{"formula": "TiSiC2", "sg": "#8", "case": "P_C (site 8 of 8), 1 of 24 replaced", "xc": "r²SCAN", "lattice constant a [Å]": 5.552, "lattice constant b [Å]": 3.205, "lattice constant c [Å]": 21.54, "mean distance from the doped site to its 4 nearest neighbours [Å]": 2.328, "change in volume per atom [%]": 2.067}
{"formula": "SrPtSb", "sg": "#187", "case": "Sn_Sb, doped with 12.5% tin, biaxially strained by +0.75% in the ordered crystal's own (0001) plane", "xc": "GGA-PBEsol", "lattice constant a [Å]": 4.545, "lattice constant c [Å]": 4.423, "mean distance from the doped site to its 3 nearest neighbours [Å]": 2.621, "change in volume per atom [%]": 0.637}
{"formula": "Ga-I", "case": "Sn_Ga, 1 of 32 replaced", "xc": "GGA-PBEsol", "lattice constant a [Å]": 4.634, "lattice constant b [Å]": 7.623, "lattice constant c [Å]": 4.470, "mean distance from the doped site to its 7 nearest neighbours [Å]": 2.835, "change in volume per atom [%]": 1.683}
{"formula": "CsCl-type LiPd", "sg": "#221", "measured": "a = 2.977 Å (diffraction)", "xc": "GGA-PBEsol", "lattice constant a [Å]": 2.939}
{"formula": "Hf4WC5", "sg": "R-3m", "case": "Ti substituting for Hf (site 1 of 2), 1 in 12", "xc": "GGA-PBEsol", "lattice constant a [Å]": 3.203, "lattice constant c [Å]": 39.25, "mean distance from the doped site to its 6 nearest neighbours [Å]": 2.230, "change in volume per atom [%]": -1.072}
{"formula": "Se", "sg": "#152", "measured": "a = 4.364, c = 4.959 Å (trigonal A8, 298 K)", "xc": "PBE+D3(BJ)", "lattice constant a [Å]": 4.060, "lattice constant c [Å]": 5.135}
{"formula": "Ti2C", "sg": "I41/amd", "case": "N substituting for C, 1 in 8", "xc": "GGA-PBEsol", "lattice constant a [Å]": 6.028, "lattice constant c [Å]": 8.535, "mean distance from the doped site to its 6 nearest neighbours [Å]": 2.065, "change in volume per atom [%]": -0.664}
{"formula": "WIrO4", "sg": "P21/c", "xc": "GGA-PBEsol", "lattice constant a [Å]": 5.569, "lattice constant b [Å]": 4.618, "lattice constant c [Å]": 5.605, "density [g/cm³]": 10.98, "mean distance to the nearest neighbour [Å]": 1.964, "β of the conventional cell [°]": 112.7}
{"formula": "HfZr3O8", "sg": "P1", "xc": "GGA-PBE", "lattice constant a [Å]": 5.183, "lattice constant b [Å]": 5.234, "lattice constant c [Å]": 5.370}
{"formula": "InAl3C3", "sg": "P-6m2", "case": "Sn substituting for Al (4-fold site), 8.33% Sn", "xc": "r²SCAN", "lattice constant a [Å]": 3.420, "lattice constant c [Å]": 9.581, "mean distance from the doped site to its 4 nearest neighbours [Å]": 2.185, "change in volume per atom [%]": 2.125}
{"formula": "TiMoC2", "sg": "#166", "xc": "GGA-PBE", "lattice constant a [Å]": 3.059, "lattice constant c [Å]": 15.14, "density [g/cm³]": 6.818, "mean distance to the nearest neighbour [Å]": 2.166, "shortest distance between two atoms [Å]": 2.161}
{"formula": "ordered TiSi0.5Ge0.5", "sg": "#47", "xc": "GGA-PBE", "lattice constant a [Å]": 3.667, "lattice constant b [Å]": 3.793, "lattice constant c [Å]": 4.444}
{"formula": "HfZrGe2O8", "sg": "I-4", "case": "F substituting for O (site 1 of 2), 1 in 16", "xc": "GGA-PBEsol", "lattice constant a [Å]": 4.936, "lattice constant c [Å]": 10.47, "mean distance from the doped site to its nearest neighbour [Å]": 2.078, "change in volume per atom [%]": 2.354}
{"formula": "YSeH", "sg": "#187", "case": "Sb_Se, 1 of 8 replaced", "xc": "r²SCAN", "lattice constant a [Å]": 3.849, "lattice constant c [Å]": 3.994, "mean distance from the doped site to its 12 nearest neighbours [Å]": 3.020, "change in volume per atom [%]": 2.450}
{"formula": "Ga8Te2Se5S", "sg": "#156", "case": "Br_Te (site 2 of 2), x_Br = 16.7%", "xc": "PBE+D3(BJ)", "lattice constant a [Å]": 3.825, "lattice constant c [Å]": 32.07, "mean distance from the doped site to its 3 nearest neighbours [Å]": 2.644, "change in volume per atom [%]": -0.650}
{"formula": "cubic antiperovskite Na3OBr", "case": "S_Br, x_S = 14.3%", "xc": "GGA-PBE", "lattice constant a [Å]": 4.595, "mean distance from the doped site to its 12 nearest neighbours [Å]": 3.137, "change in volume per atom [%]": -0.971}
{"formula": "Cd3Zn3S4Se2", "sg": "P3m1", "case": "Bi substituting for Cd (site 2 of 3), 1 in 9", "xc": "GGA-PBEsol", "lattice constant a [Å]": 3.997, "lattice constant c [Å]": 20.28, "mean distance from the doped site to its 4 nearest neighbours [Å]": 2.791, "change in volume per atom [%]": 1.660}
{"formula": "CaCuP", "sg": "P63/mmc", "case": "Pb substituting for Cu, 1 in 8", "xc": "GGA-PBE", "lattice constant a [Å]": 4.083, "lattice constant c [Å]": 8.256, "mean distance from the doped site to its 3 nearest neighbours [Å]": 2.672, "change in volume per atom [%]": 5.793}
{"formula": "Hf2TiC3", "sg": "#71", "xc": "GGA-PBEsol", "lattice constant a [Å]": 3.193, "lattice constant b [Å]": 4.524, "lattice constant c [Å]": 9.567, "density [g/cm³]": 10.60, "mean distance to the nearest neighbour [Å]": 2.235, "shortest distance between two atoms [Å]": 2.217}
{"formula": "ordered Al0.75In0.25N", "sg": "#215", "case": "As_N, 1 of 16 replaced", "xc": "GGA-PBEsol", "lattice constant a [Å]": 4.598, "mean distance from the doped site to its 4 nearest neighbours [Å]": 2.323, "change in volume per atom [%]": 4.912}
{"formula": "β-LiAl", "measured": "a = 6.37 Å (δ, cubic)", "xc": "GGA-PBEsol", "lattice constant a [Å]": 6.340}
{"formula": "ordered MoS0.75Se1.25", "sg": "#156", "xc": "PBE+D3(BJ)", "lattice constant a [Å]": 3.227, "lattice constant c [Å]": 24.98}
{"formula": "Ag3Cu3N2", "sg": "#115", "xc": "GGA-PBE", "lattice constant a [Å]": 4.094, "lattice constant c [Å]": 8.156}
{"formula": "Cs3TaO8", "sg": "I-42m", "measured": "a = 7.394 Å (powder X-ray diffraction)", "xc": "r²SCAN", "lattice constant a [Å]": 7.442, "lattice constant c [Å]": 8.291}